First-principles data

Within PBEsol, a nanosheet of WS₂ (tungsten disulfide) is found to have an E_vac − E_VBM of 5.74 eV.
Within PBEsol, PtCu (space group P4/mmm) (at 9 GPa) is found to have a wavenumber of the lowest-lying optical phonon at the Brillouin zone centre (negative if imaginary) of 187.0 cm^-1.
Experiment gives HgTe (F-43m) a volume of 34.01 Å³/atom (diffraction). HgTe (space group F-43m) was studied in PET-OMat-S (machine-learned potential), where its V/N equals 37.1 Å³ per atom.
tetragonal barium titanate (space group P4mm) was studied in LAK (remark: doubtful: it includes the strain energy of another functional's geometry), where its ΔE (vs. C2221 phase) equals 3.23 meV atom⁻¹.
Co₅Pd₃ (space group C2/m) was studied in PET-OMat-S (machine-learned potential), where its wavenumber of the lowest-lying optical phonon at the Brillouin zone centre (negative if imaginary) equals 95.35 cm^-1.
Within PBE, AlGa₃O₆ (space group R3) (+1% (0001) biaxial strain) is found to have a unit-cell parameter a of 5.051 Å, a unit-cell edge length c of 13.41 Å, a theoretical density of 5.584 g cm⁻³, a mean nearest-neighbour distance of 1.938 Å, a minimum first-shell coordination distance d_min of Al of 1.910 Å and a maximum distance from Al to its first-shell neighbors of 1.996 Å.
Within r2SCAN, Al₂Ba₃Si₂ (space group Immm) (+1.5% (100) biaxial strain) is found to have a theoretical bandgap energy of 0.00 eV.
Within PBE, Bi₅SbSe₄Te₅ (space group Cm) (remark: doubtful: it includes the strain energy of another functional's geometry) is found to have a formation energy from the elements of -0.24 eV per atom.
SSeSn₃Te (space group P3m1) was studied in LDA, where its formation energy from the elements equals -0.48 eV per atom.
Within LDA, AlScO3 (space group P3m1) (remark: doubtful) is found to have a reciprocal of the direction-averaged inverse hole effective mass of 9.238 m_0.
As measured, Cu (Fm-3m) has a bulk modulus of 131 GPa. Cu (copper) was studied in LDA, where its incompressibility equals 191 GPa.
Within RPBE, Ge₃N₈Sn₃ (space group C2) (under uniaxial strain of +1% in the [100] direction) (remark: doubtful) is found to have a reciprocal of the direction-averaged inverse hole effective mass of 1.554 m_0.
Within SevenNet-l3i5 (machine-learned potential), PtSi₃Ti₄ (space group Pm) is found to have a formation energy from the elements of -0.82 eV per atom.
Within PBEsol, AlGa₂P₂Sb (space group Imm2) (-2.25% equibiaxial strain in (001), other strain components zero) is found to have an average electron effective mass of 0.23 m_0.
When BN (hexagonal, AA' stacking, P63/mmc) is measured, the highest zone-centre phonon is 1366 cm⁻¹ (Raman spectroscopy). BN (space group P-6m2) was studied in LDA (remark: without LO-TO splitting), where its highest optical phonon frequency at Γ equals 1391 cm^-1.
Within PBE, AlGaP2 (space group Ima2) is found to have a V/N of 20.9 Å³ per atom.
Within LDA, Si₇Sn (space group R3) is found to have a wavenumber of the lowest-lying optical phonon at the Brillouin zone centre (negative if imaginary) of 85.62 cm^-1.
Within MACE-MPA-0 (machine-learned potential), Fe5Cu3 (space group I4/mmm) is found to have a wavenumber of the lowest-lying optical phonon at the Brillouin zone centre (negative if imaginary) of 115.4 cm^-1.
MoRu (space group P-6m2) (-3.6% equibiaxial strain in (0001), other strain components zero) was studied in MACE-MPA-0 (machine-learned potential) (remark: without LO-TO splitting), where its highest optical phonon frequency at Γ equals 226 cm^-1.
Experimentally, AlN (F-43m) has a smallest direct gap of 5.93 eV (film, spectroscopic ellipsometry). AlN (aluminum nitride) (space group F-43m) was studied in PBEsol, where its theoretical direct gap Eg,dir equals 3.928 eV.
A nanosheet of Al₄SSe₂Te (uniaxial ΔL/L0 = +1% along the in-plane direction orthogonal to a shortest lattice vector) was studied in PBEsol+D3 (remark: doubtful), where its EA equals 3.87 eV.
AlCa₂O₆Ta (space group I4/m) (at 8 GPa) was studied in MACE-MPA-0 (machine-learned potential), where its V/N equals 11.0 Å³ per atom.
Within PBEsol, Ti2WPtSi4 (space group Pm) (at 4 GPa) is found to have a near-Fermi-level density of states (DOS, window half-width ≈ 0.2 eV) of 0.424 states/eV per atom.
EuLaO₃ (space group P3m1) was studied in PBEsol, where its theoretical density equals 7.491 g cm⁻³, its mean nearest-neighbour distance equals 2.368 Å, its unit-cell parameter a equals 3.827 Å, its unit-cell edge length c equals 5.923 Å and its mean Eu-site bond distance (CN = 4) equals 2.292 Å.